Computed values

compound	symmetry	case	functional	remark	result	observed
LiYbF₄	I4₁/a	-	r²SCAN	-	mean atomic volume 11.6 Å³ per atom	volume 11.63 Å³/atom (diffraction)
ordered Cs₀.₂₅Rb₀.₅K₀.₂₅S	Pmm2	-	derived from G0W0@HSE06	-	one-shot GW bandgap correction ΔEg on top of HSE06 1.45 eV	-
U₃Co₃Sb₄	I4̄3d	-	r²SCAN	-	net spin moment 0.30 Bohr magnetons per atom	-
CuMg₂AlSe₄	Pmn2₁	-	r²SCAN	-	net spin moment 0.00 Bohr magnetons per atom	-
Mn₂ZrN₄	Fd3̄m	-	r²SCAN	-	crystal density 5.61 g/cm^3; cohesive energy 5.27 eV per atom	-
La₂NCl₃	Ibam	-	r²SCAN	-	formation energy -2.55 eV per atom	-
Mn3CoGa	P213	-	r²SCAN	the magnetic order is undecided	highest magnetic moment on any atom 3.68 μ_B; magnetic polarization J 0.00 T; magnitude of the spin polarization at the Fermi level 0.0 %; magnetic energy difference ΔE = E_other − EFM (lowest-energy other order) -46 meV per magnetic atom	-
CeRu₅Al₄	R3̄m	-	r²SCAN	-	crystal density 8.65 g/cm^3; signed distance to the hull of all other phases (positive above) 22 meV atom⁻¹; DOS at the Fermi level 0.41 per eV per atom	-
KTaO3	Fd-3m	-	HSE	-	mean atomic volume 14.8 Å³ per atom	KTaO3 (Pm-3m): volume 12.69 Å³/atom (298 K, diffraction)
TiIrSn	F4̄3m	-	GGA-PBE	-	highest magnetic moment on any atom 0.19 μ_B; magnetic polarization J 0.07 T; magnitude of the spin polarization at the Fermi level 8 %; magnetic energy difference ΔE = E_other − EFM (lowest-energy other order) 0.0 meV per magnetic atom	-
KSrSb	P6₃/mmc	-	HSE	-	calculated minimum direct energy gap 1.12 eV	-
shandite-type Co₃Sn₂S₂	-	-	r²SCAN	-	highest magnetic moment on any atom 0.44 μ_B; magnetic polarization J 0.11 T; magnitude of the spin polarization at the Fermi level 100 %; magnetic energy difference ΔE = E_other − EFM (lowest-energy other order) 4 meV per magnetic atom	ordered moment 0.3 μB (rhombohedral shandite, for Co, earlier transport measurements as cited), saturation moment per atom 0.1314 μB (single crystal, magnetisation)
ThPbBi	P4/nmm	-	r2SCAN+rVV10	-	mean atomic volume 31.3 Å³ per atom	-
(CNCl)(CCl₄)	P3m1	-	r2SCAN+D4	-	net spin moment 0.00 Bohr magnetons per atom	-
ordered Na₀.₅Li₀.₅GaS₂	I4̄	-	HSEsol	-	mean atomic volume 21.3 Å³ per atom	-
La₂Rh₃Ge₅	Ibam	compare: mixture	RPBE	-	bandgap computed using the RPBE functional 0.00 eV	band gap 0 eV (a metal, no gap)